First-principles data

HSE12s run on La4Ta2O11 [P-1] finished: calculated band gap = 4.93 eV
HSE06 run on chalcopyrite LiInSe2 finished: calculated band gap = 2.61 eV [expt.: LiInSe2 (Pna21): band gap = 2.83 eV (300 K, UV-vis-NIR transmission)]
revPBE0 run on BrI [Cmcm] finished: calculated band gap = 3.00 eV
HSE06 run on Cs3GeSb3 [Cm] finished: calculated band gap = 0.42 eV
PBEsol run on La3S4 [Cmmm] finished: calculated band gap = 0.00 eV
PBEsol run on InHfTi2N4 [P2/m], +2.25% shear strain between [001] and [010] finished: calculated band gap = 0.00 eV
HSE06 run on Mg2LaZnAs3 [P63/mmc] finished: calculated band gap = 1.05 eV
r2SCAN run on Hf2NbS5Te [P3m1] finished: calculated band gap = 0.00 eV
HSE06 run on Li2ZnTi3O8 [P213], +1.6% biaxial strain in the (001) plane, other dimensions held finished: calculated band gap = 4.94 eV
B3PW91 run on SiSn [P63mc], +3% biaxial strain in the (0001) plane finished: calculated band gap = 0.69 eV
PBEsol run on Zn6SSe2Te3 [Pm], -3% biaxial strain in the (001) plane finished: calculated band gap = 0.84 eV
PBEsol run on PtAu2Ag4 [Cmmm], on the lattice of PtAu2Cu4 finished: calculated band gap = 0.00 eV
MGGAC run on KLiCrO4 [I-4], +2% biaxial strain in the (001) plane, other dimensions held finished: calculated band gap = 3.48 eV
HSE06+D3(BJ) run on BTe [P-3m1] finished: calculated band gap = 2.28 eV
DSH run on SnSeO5 [C2/c] finished: calculated band gap = 5.39 eV
LDA run on Au3InSn2 [P4mm] finished: calculated band gap = 0.00 eV